Simulation summary

Q: What does r²SCAN+U give for CsFeVO$_4$ (space group #5)?
A: The enthalpy of formation is -2.2 eV/atom.

Task: estimate the HSE06 hybrid DFT result for Cs$_2$CdIBr$_3$ (space group #129).
Answer: calculated E$_{gap}$ 3.3 eV

Task: estimate the r2SCAN meta-GGA result for LiMnSe$_2$ (space group #164).
Answer: enthalpy of formation -1.0 eV/atom

Q: What does HSE06 hybrid DFT give for copper thiophosphate (Cu$_3$PS$_4$) (space group #121)?
A: The volume is 18 A^3/atom.
Experimentally, Cu3PS4 (Pmn21) has a volume of 17.52 Å³/atom (diffraction).

Task: estimate the r2SCAN meta-GGA result for RbV(AsO4)2 (space group C2/m).
Answer: enthalpy of formation -1.7 eV/atom

Q: What does r²SCAN+rVV10 give for ZnMn$_4$S$_5$ (space group #82)?
A: The magnetic moment per atom is 0.0 μB/atom.

Task: estimate the r2SCAN meta-GGA result for TaV$_2$B$_4$S (space group #187).
Answer: magnetic moment per atom 0.0 μB/atom

Q: What does r²SCANh give for Ra2ZrTiO6 (space group Amm2)?
A: The volume is 15 A^3/atom.